Computed values

With r2SCAN, we obtain for the (001) surface of Ti2MoC3 [Pnma] (13.7 Å film) an E_vac − E_F of 4.12 eV.
Calculations on the (110) surface of Ca4PdAg [P4/mcc, No. 124] (10.4 Å thick layer) with PBEsol yield an E_vac − E_F of 2.75 eV.
Calculations on the (110) surface of Y2NiIn [P4/mmm, No. 123] (4.8 Å thick layer) with HSE06 yield an E_vac − E_F of 3.10 eV.
With r2SCAN, we obtain for a (10-10)-oriented film of MgIr2Sn2 (≈12-Å-thick layer with the outermost Ir substituted by Pt, indices in the ordered crystal's lattice basis) an E_vac − E_F of 4.68 eV.
Calculations on the (10-11) surface of Ca4Ga2Al [R-3m, No. 166] (13.1 Å thick layer) with r2SCAN yield an E_vac − E_F of 2.95 eV.
Calculations on the (010) surface of Zr4Co [Ibam, No. 72] (12.6 Å thick layer) with PBEsol yield an E_vac − E_F of 3.52 eV.
With r2SCAN, we obtain for the (110) surface of MgSn2 [C2/m, No. 12] (9.2 Å thick layer) an E_vac − E_F of 3.86 eV.
Calculations on the (100) surface of Ag8Ge [I4/mmm, No. 139] (4.3 Å thick layer) with r2SCAN+SOC yield an E_vac − E_F of 4.08 eV.
Calculations on the (110) surface of Sc3Zr [P4/mmm, No. 123] (9.0 Å thick layer) with vdW-DF2 yield an E_vac − E_F of 3.41 eV.
With HSE06, we obtain for the (10-10) surface of Ba2YS3 [P-3m1] (14.4 Å film) an E_vac − E_F of 2.52 eV.
Calculations on the (110) surface of TaCu2Al [P4mm, No. 99] (9.9 Å thick layer) with HISS yield an E_vac − E_F of 4.34 eV.
Calculations on the (10-10) surface of Sc3IrGa2Al3 [P-62m] (23.0 Å film) with r2SCAN yield an E_vac − E_F of 3.65 eV.
With MS-B86bl, we obtain for the (10-10) surface of TiPdSi [P-62m] (14.7 Å film) an E_vac − E_F of 4.26 eV.
With HSE06, we obtain for the (110) surface of iron disilicide [P4/mmm, No. 123] (11.4 Å thick layer) an E_vac − E_F of 4.89 eV. In experiments on FeSi2 (Cmce), the work function is 4.7 eV (film, ultraviolet photoelectron spectroscopy).
Calculations on an isolated sheet of Nb2CSe2 [P-3m1, No. 164] (2 ML) with HSE06+D3(BJ) (remark: doubtful) yield an E_vac − E_F of 5.19 eV.
Calculations on the (100) surface of Hf2PdSi2 [Immm, No. 71] (5.7 Å thick layer) with r2SCAN+SOC yield an E_vac − E_F of 4.09 eV.
Calculations on the (11-20) surface of Pt3Cu4Al [R3m, No. 160] (5.4 Å thick layer) with PBEsol yield an E_vac − E_F of 4.77 eV.
Calculations on the (001) surface of LaRhSi [P2_13, No. 198] (12.7 Å thick layer) with LDA yield an E_vac − E_F of 3.56 eV.
With HISS, we obtain for a (100) film of Mg2Ru2Sn (about 10 Å thick (on the ordered crystal's own axes), with Ag for the outermost Mg) (remark: doubtful: the cells may be in different spin or electronic states, so their differences needn't come from the stated change) an E_vac − E_F of 4.31 eV.
Calculations on the (311) surface of Mn3Ge [Pm-3m, No. 221] (4.3 Å thick layer) with optPBE-vdW (remark: doubtful) yield an E_vac − E_F of 4.43 eV.
With HSE06, we obtain for the (010) surface of SrMgAgAl2 [Imm2, No. 44] (4.5 Å thick layer) an E_vac − E_F of 2.99 eV.
With rev-vdW-DF2, we obtain for the (11-20) surface of MgGa [P-6m2, No. 187] (9.5 Å thick layer) an E_vac − E_F of 3.45 eV.
With r2SCAN, we obtain for the (110) surface of Mn4FeNi5 [C2/m, No. 12] (7.7 Å thick layer) an E_vac − E_F of 4.21 eV.
Calculations on the (100) surface of AuAg4In [C2/m, No. 12] (13.0 Å thick layer) with PBEsol yield an E_vac − E_F of 4.31 eV.